Computed values

tetragonal TaRh$_2$Ni [P4/mmm], neutral H at an interstitial site (H$_{\mathrm{i}}$), 32-atom cell / r2SCAN+rVV10 / density of states within about 0.4 eV of the Fermi energy 0.598 states/eV per atom
NbSnTeS2Se [Cm, #8] / rev-vdW-DF2 (remark: doubtful: it includes the strain energy of another functional's geometry) / E$_{form}$ -0.6 eV per atom
BC8 silicon, Cd on a lattice site (Cd$_{\mathrm{Si}}$), 1 in 64 / PET-OMat-S (machine-learned potential) / substitution energy 1.3 eV
MgZrSb, (001) surface slab, about 7 Å thick (on the ordered crystal's own axes), with Y for the outermost Mg / PBEsol / mean nearest-neighbor separation 3.068 Å / separation of the outermost nuclei along the surface normal 5.316 Å / nearest-neighbor distance between a substituted site and the rest of the film 3.088 Å
orthorhombic ordered BaS$_{0.2}$Se$_{0.8}$ [Immm], (100) slab, 4.6 Å film / MACE-MPA-0 (machine-learned potential) / surface energy per unit area 0.4 J m⁻²
tetragonal Ti$_4$V$_2$C$_3$N$_3$ [P4mm], neutral vacant Ti site (Va$_{\mathrm{Ti}}$) (site 2 of 4), 48-atom cell, from the pure elements / PBEsol / defect formation enthalpy ΔH$_f$ 6.5 eV
Ti2PdSi2 [P4/mbm], (100) surface, 6.2 Å film / optB88-vdW / density of states within about 0.2 eV of the Fermi energy 0.810 states/eV per atom
Ti$_3$W$_4$, (0001) surface slab, about 13 Å thick ({111} on the underlying cubic axes) / optB86b-vdW / work function Φ 4.8 eV
HfNbCoSi2 [C2/m], (010) surface, 5.7 Å film / r2SCAN / surface energy per unit area 2.7 J m⁻²
monoclinic Hf$_2$ZrTi$_3$N$_6$ [Cm] / PET-MAD-S 1.6 (machine-learned potential) / E$_{form}$ -1.9 eV per atom
1T-platinum diselenide / PBEsol+SOC / density of states within about 0.4 eV of the Fermi energy 0.260 states/eV per atom
rhombohedral ordered Mg$_{0.4}$Cd$_{0.6}$S [R$\bar{3}$m], In on the Cd site (In$_{\mathrm{Cd}}$) (site 2 of 2), 1 in 9 / r2SCAN / cell parameter a 3.796 Å / c lattice constant 46.54 Å / mean dopant–neighbour distance over the 6 closest atoms 2.725 Å / change in average atomic volume 0.509 %
monoclinic CdBe$_2$SeS$_2$ [Cc] / r2SCAN / electron effective mass m* 0.43 m_0
tetragonal ordered Hg$_{0.6}$Zn$_{0.4}$Te [I$\bar{4}$m2], (100) slab, 8.9 Å film / HSE06 / ionisation energy 5.4 eV
Bi3AsS3 [P21/m], (010) surface, 10.3 Å film / LDA (remark: doubtful: it includes the strain energy of another functional's geometry) / surface energy per unit area 0.6 J m⁻²
orthorhombic Na$_2$Pd$_3$O$_4$ [Immm], neutral vacant Na site (Vac$_{\mathrm{Na}}$), 36-atom cell, from the pure elements / r2SCAN / defect formation enthalpy ΔH$_f$ 2.5 eV
rhombohedral ordered Cd$_{0.2}$Zn$_{0.8}$Se$_{0.2}$Te$_{0.8}$ [R3m], (11$\bar{2}$0) slab, 8.6 Å film / r2SCAN / ionisation energy 5.6 eV
copper aluminate spinel / r2SCAN / volume 9 Å³ per atom; vs experiment: volume 9.40 Å³/atom (diffraction)
tetragonal PbClI [P4/nmm] / HSE06 / calculated lowest direct bandgap 3.479 eV
monoclinic Sr$_2$RuZnO$_6$ [C2/m], K on the Sr site (K$_{\mathrm{Sr}}$), 1 in 8 / PBEsol (remark: doubtful: two programs disagree under PBEsol) / density of states within about 0.4 eV of the Fermi energy 0.416 states/eV per atom / degree of spin polarisation around E$_F$ 56.63 % / total spin magnetic moment of the cell 6.97 Bohr magnetons
ZrRhZnIn [F-43m], (110) surface, 9.1 Å film / HSE06 / work function Φ 4.2 eV
tetragonal TaV$_3$Mn$_2$Os$_2$ [I4mm] / MACE-MPA-0 (machine-learned potential) / bulk modulus 272 GPa
WCo5Al4 [P4/mmm], (101) surface, 10.9 Å film / PBEsol / surface energy per unit area 3.2 J m⁻²
HCdOF [Pmn21], (010) surface, 11.0 Å film / PBEsol / surface energy per unit area 0.3 J m⁻²
cubic TiRh$_3$ [Pm$\bar{3}$m], (111) slab, 13.2 Å film / r2SCAN+SOC / surface energy per unit area 2.3 J m⁻²
LiVSi2O6 [C2/c], (001) surface, 4.9 Å film / r2SCAN / CBM depth below vacuum 4.6 eV
orthorhombic PtAu$_5$Cu$_6$ [Immm], neutral vacant Cu site (Vac$_{\mathrm{Cu}}$) (next to 6 Au, 4 Cu and 2 Pt), 36-atom cell, from the pure elements / PBEsol / defect formation enthalpy ΔH$_f$ 0.9 eV
monoclinic Sr$_2$CaTaO$_6$ [P2$_1$/c] / HSE06 / density of states within about 0.4 eV of the Fermi energy 0.608 states/eV per atom
rhombohedral NaSr$_2$InBr$_6$ [R3], neutral vacant Br site (Vac$_{\mathrm{Br}}$) (site 1 of 2), 30-atom cell / r2SCAN / average outward displacement of the defect's nearest neighbors -0.117 Å / maximum displacement of a host atom from its unrelaxed position 0.665 Å
monoclinic Sc$_8$As$_3$Se$_4$ [C2/m] / LDA (remark: doubtful: it includes the strain energy of another functional's geometry) / E$_{form}$ -1.5 eV per atom
B20 PtAl [P2$_1$3] / PBEsol / bulk modulus 203 GPa
trigonal TlHgInBr$_6$ [P312] / PBEsol / Debye temperature (elastic) 100.0 K